Q: What does PET-OMat-S (machine-learned potential) give for an aluminum dopant on a silicon site (next to 1 Mo, 5 Si and 4 W) in W<sub>3</sub>MoSi<sub>8</sub> [Cmmm, No. 65] (1 in 24)?
A: The energy of substitution is 0.13 eV.

Q: What does AM05 give for Ti substituting for Sb (3-fold site) in a sheet of Sb2S3 (1 in 12) (remark: doubtful)?
A: The WF is 4.69 eV.

Task: estimate the DFT-r2SCAN result for the (11-20) surface of CdZnTe2 [R3m] (9.0 Å film) (remark: doubtful: it includes the strain energy of another functional's geometry).
Answer: surface energy σ 0.26 J m-2

Q: What does PBEsol+D3(BJ) give for an antifluorite Mg<sub>2</sub>Sn(111) slab (15.6 Å film)?
A: The ionization energy is 3.38 eV.

Task: estimate the DFT-HSE06 result for a neutral zinc monovacancy (site 1 of 3) in CdZn<sub>3</sub>O<sub>4</sub> [P3m1, No. 156] (32-atom cell).
Answer: calculated largest E<sub>g</sub> near the Fermi energy 1.155 eV, calculated HOMO-LUMO gap 0.211 eV, total magnetic moment per cell 2 μ_B and largest local magnetic moment (spin contribution) 0.413 μ_B
In the lab, CdZn3O4 (alloy, P63mc) shows a band gap of 2.46 eV (film, near-band-edge luminescence).

Task: estimate the HSE06@PBE result for InGa<sub>2</sub>AlO<sub>6</sub> [Cm, No. 8].
Answer: calculated largest E<sub>g</sub> near the Fermi energy 3.996 eV and calculated HOMO-LUMO gap 3.996 eV

Q: What does PET-OMAD-S (machine-learned potential) give for neutral interstitial nitrogen in HfN [P6<sub>3</sub>/mmc, No. 194] (36-atom cell, N-rich)?
A: The formation energy E<sub>f</sub> is 2.97 eV.

Task: estimate the DFT (LDA) result for an oxygen dopant on a nitrogen site (next to 1 Al, 4 Sc and 1 Y) in YSc<sub>2</sub>AlN<sub>4</sub> [Cm, No. 8] (1 in 16) (remark: doubtful: it includes the strain energy of another functional's geometry).
Answer: energy of substitution -3.09 eV

Q: What does EAM (force field) give for CoNiCu<sub>2</sub>Al<sub>6</sub> [P3m1, No. 156]?
A: The elastic stiffness coefficient c<sub>44</sub> is 18.87 GPa.

Task: estimate the DFT-r2SCAN result for a neutral silicon monovacancy (next to 4 N) in BaSi<sub>6</sub>N<sub>8</sub>O [Imm2, No. 44] (32-atom cell).
Answer: total magnetic moment per cell 4 μ_B

Q: What does DFT (LDA) give for neutral interstitial germanium in Ge<sub>2</sub>InSbSe<sub>5</sub> [P3m1, No. 156] (36-atom cell)?
A: The largest local magnetic moment (spin contribution) is 0.000 μ_B.

Q: What does DFT-PBE give for a (001)-oriented film of HfO<sub>2</sub> (about 10 Å thick, with S for the outermost O)?
A: The calculated energy band gap is 2.52 eV.